Computed values

Compound; Symmetry; System; Theory; Remark; Result; lab value
IrCuAl4; R-3m; Fe(Ir), substituted fraction x = 1/4; PBE; -; ΔE_sub 2.0 eV; -
Mg2ZnO3; P-3m1; (11-20)-oriented surface, 9.0 Å thick film; r²SCAN; -; γ_surf 2.2 J/m^2; -
In2CuIrSn2; R-3m; (11-20)-oriented surface, 4.5 Å thick film; LDA; -; γ_surf 1.0 J/m^2; -
CuInSe2; Pmn21; (100)-oriented surface, 6.2 Å thick film; PBE+D3; -; E_vac − E_VBM 4.8 eV; CuInSe2 (I-42d): ionisation energy 5.65 eV (single crystal, (011) face, photoelectron spectroscopy)
In2Ga2AlP5; Imm2; -; PBEsol; -; effective mass of electrons 0.13 m0; -
Ti3CN2; P-3m1; (10-10)-oriented surface, 10.5 Å thick film; r²SCAN; -; mean density of states in a window of roughly ±0.2 eV centred on EF 0.357 states/eV per atom; -
RuIr; P4/mmm; (110) surface, 7.6 Å film; PBE; -; WF 5.2 eV; -
molybdomenite (PbSeO3); -; -; r²SCAN; -; V/N 16 Å3/atom; volume 15.93 Å³/atom (diffraction)
ScAl3O6; P-3m1; -; PBEsol; doubtful: it includes the strain energy of another functional's geometry; enthalpy of formation -3.2 eV/atom; -
BaCo2As2; I4/mmm; -; PBEsol; -; V/N 19 Å3/atom; -
KNbO3; Pm; V(O)^{0} (6-fold site), 30-atom cell, μi = μi(pure element); RPBE; doubtful: it includes the strain energy of another functional's geometry; ΔEf 3.9 eV; -
rock-salt NaCl; Fm-3m; Se(Cl), substituted fraction x = 1/27; PBE0; -; "calculated largest gap near EF 3.369 eV; calculated HOMO-LUMO energy gap ΔEHL 2.302 eV; net spin magnetization integrated over the cell 1 μB; highest spin magnetic moment among all atomic sites 0.508 μB"; undoped NaCl (Fm-3m): band gap 8.8 eV (single crystal, approximate, from Wannier-Mott exciton series limit)
KTl2Bi; Fm-3m; (110)-oriented surface, 11.5 Å thick film; PBE; -; γ_surf 0.2 J/m^2; -
alpha-W; -; (111)-oriented surface, 6.4 Å thick film; optB86b-vdW; doubtful: it includes the strain energy of another functional's geometry; γ_surf 4.1 J/m^2; W (bcc, Im-3m): mean surface energy 2.8 J/m²
CsI3; Pnma; (001)-oriented surface, 15.7 Å thick film; PBE; -; "average nearest-neighbour interatomic distance 3.196 Å; height difference between the highest and lowest nuclei in the film 15.53 Å; shortest interatomic distance d_min 2.860 Å"; -
ordered Sc0.5In0.5N; P3m1; (11-20)-oriented surface, 3.5 Å thick film; PBEsol; -; "average nearest-neighbour interatomic distance 2.017 Å; height difference between the highest and lowest nuclei in the film 2.099 Å; shortest interatomic distance d_min 1.994 Å"; -
SnSe2; I-42d; (110)-oriented surface, 17.8 Å thick film; PBE; -; calculated minimum vertical band gap 1.114 eV; bulk SnSe2 (CdI2 type (C6), P-3m1): smallest direct gap 1.62 eV (direct transition, optical absorption)
CoAg; P-6m2; (11-20)-oriented surface, 4.1 Å thick film; LDA; -; WF 4.7 eV; -
RhCu2; I4/mmm; (001)-oriented surface, 16.4 Å thick film; PBE; -; "average nearest-neighbour interatomic distance 2.583 Å; height difference between the highest and lowest nuclei in the film 14.46 Å; shortest interatomic distance d_min 2.549 Å"; -
TlGaSeTe; P-6m2; Sn(Ga), substituted fraction x = 1/8; PBE+D3(BJ); -; "lattice constant a 4.146 Å; c 16.41 Å; mean dopant–neighbour distance over the 4 closest atoms 2.801 Å; relative change in mean atomic volume 1.151 %"; -
TaW; P2/m; -; r²SCAN; -; "lattice constant a 2.814 Å; unit-cell parameter b 4.565 Å; c 10.50 Å; calculated density 18.02 g/cc; average nearest-neighbour interatomic distance 2.750 Å; lattice angle β of the conventional cell 94.60 degrees"; -
W2MoS6; -; 2D sheet; LDA; -; "lattice constant a 3.120 Å; unit-cell parameter b 16.21 Å; height difference Δz between the highest and lowest atoms 3.116 Å"; -
hexagonal Na3Sb; P63/mmc; (0001)-oriented surface, 14.2 Å thick film; RPBE; doubtful: it includes the strain energy of another functional's geometry; γ_surf 0.2 J/m^2; -
Mg2CuAuF6; Fm-3m; -; r²SCAN; -; V/N 12 Å3/atom; -
MoGe2; Pnma; (100) surface, 9.5 Å film; WC; -; mean density of states in a window of roughly ±0.2 eV centred on EF 0.592 states/eV per atom; -
Mo3InTe3; P63/m; (0001) surface, 9.2 Å film; PBE; -; E_vac − E_VBM 4.5 eV; -
epsilon-InSe; P-6m2; sheet, 1 layer; r2SCAN+rVV10; -; calculated minimum vertical band gap 2.154 eV; InSe (P-6m2): optical gap 1.9 eV (film, 2 layers, 300 K, photoluminescence)
β-Sn3N4; P63/m; (0001) surface, 6.9 Å film; PBEsol; -; electron affinity (EA) 5.1 eV; -
AlInO3; R3c; V(O)^{0}, 40-atom cell, μi = μi(pure element); PBEsol; -; ΔEf 4.8 eV; -
rhombohedral BiI3; R-3; sheet, 1 layer; revTPSS; -; electron affinity (EA) 3.9 eV; -
ordered TiSi0.5Ge0.5; Pmma; -; r²SCAN; -; enthalpy of formation -0.5 eV/atom; -
V2TaNbO8; Pmm2; -; PBEsol; -; calculated energy gap 0.0 eV; -